DFT results

Y₂SiSe [No. 166] was studied in hybrid DFT (HSE06), where its calculated bandgap equals 0.0 eV. Within hybrid DFT (HSE06), chalcopyrite CdSiP₂ (uniaxial [110] strain of -0.8%) is found to have a calculated bandgap of 2.1 eV. In experiments on unstrained CdSiP2 (I-42d), the band gap is 2.2 eV. Within r2SCAN+D3(BJ), α-CF₄ (at a pressure of 1.5 GPa) is found to have a calculated bandgap of 10.8 eV. Within CAM-B3LYP, hexagonal Al₄SiC₄ (-3% biaxial strain parallel to (0001), zero out-of-plane strain) is found to have a calculated bandgap of 5.1 eV. Experimentally, unstrained Al4SiC4 (hexagonal wurtzite-type Al4SiC4, P63mc) has a band gap of 2.5 eV (phase modulated spectroscopic ellipsometry). C₆H₂₃N₃NiO₇Se [No. 2] (at the lattice parameters of C₆H₂₃N₃NiO₇S) was studied in hybrid DFT (HSE06), where its calculated bandgap equals 4.2 eV. SrCaPd₂Al₄Si₂ [No. 5] (+2.4% biaxial strain parallel to (100), zero out-of-plane strain) was studied in hybrid DFT (HSE06), where its calculated bandgap equals 0.0 eV. SbBPAs [No. 160] was studied in DFT (PBEsol), where its calculated bandgap equals 0.0 eV. Within HISS, CsGeBiCl₆ [No. 149] is found to have a calculated bandgap of 4.4 eV.